* WMoSTe3 [Imm2], -2% biaxial strain in the (010) plane: LDA strain energy 11.24 meV/atom, average in-plane stress (tensile positive) -4.098 GPa
* GeSi$_{7}$ [Amm2], -1% biaxial strain in the (100) plane: GGA-PBEsol (remark: doubtful: the gap is so narrow that the bands may be inverted) harmonic average of the effective mass of holes over crystal directions 0.213 m₀
* ScCu2 [I4/mmm]: PET-OMat-S (machine-learned potential) cell volume per atom 15.1 Å³ per atom
* C$_{4}$RuSc$_{3}$ [Immm], -2% biaxial strain in the (001) plane: GGA-PBEsol distance from carbon to the furthest atom in its first coordination sphere 1.418 Å, out-of-plane strain normal to (001) 1.192 %
* tetragonal AgGaS$_{2}$: HSE06@PBE calculated E$_{g}$ 2.02 eV; vs expt.: band gap = 2.7 eV (300 K, thermal gap)
* Co$_{2}$Fe$_{3}$Ni [P4/mmm], -1.2% biaxial strain in the (001) plane: r²SCAN magnetic moment 2.21 μB/atom
* CsMn$_{2}$P$_{2}$ [I4/mmm]: MACE-MPA-0 (machine-learned potential) cell volume per atom 21.5 Å³ per atom; vs expt.: volume = 23.87 Å³/atom (diffraction)
* Ga$_{3}$N$_{6}$Sc$_{2}$Y [Cm]: GGA-PBEsol average distance from the Ga site to its 6 nearest neighbors 2.215 Å
* Al$_{4}$CoIr$_{2}$Ni [Cmmm]: LDA formation energy -0.82 eV per atom
* STeTi, 2D form, +1% uniaxial strain along a shortest lattice vector: r²SCAN (remark: doubtful) near-Fermi-level density of states (DOS, window half-width ≈ 0.2 eV) 0.264 states/eV per atom
* GePd$_{4}$Si$_{3}$ [Pm], -1% uniaxial strain along [100]: MACE-MPA-0 (machine-learned potential) cell volume per atom 15.1 Å³ per atom
* CdS$_{2}$Zn [P3m1], P3m1 order with 12% unlike pairs: GGA-PBEsol calculated E$_{g}$ 1.14 eV
* C15 YIr2 [Fd-3m], -0.5% biaxial strain in the (001) plane: LDA (VWN) near-Fermi-level density of states (DOS, window half-width ≈ 0.2 eV) 0.594 states/eV per atom
* CsInTi2O6 [P4/mmm]: SevenNet-l3i5 (machine-learned potential) (remark: without LO-TO splitting) highest phonon wavenumber at q = 0 (without LO–TO splitting) 775 cm⁻¹
* Ga$_{2}$InO$_{6}$Sc [Cm], +3% biaxial strain in the (001) plane, other dimensions held: GGA-PBE (remark: doubtful) harmonic average of the effective mass of holes over crystal directions 4.956 m₀
* La$_{2}$MnNiS$_{6}$ [Fm$\bar{3}$m], at 5 GPa: GGA-PBEsol magnetic moment 0.34 μB/atom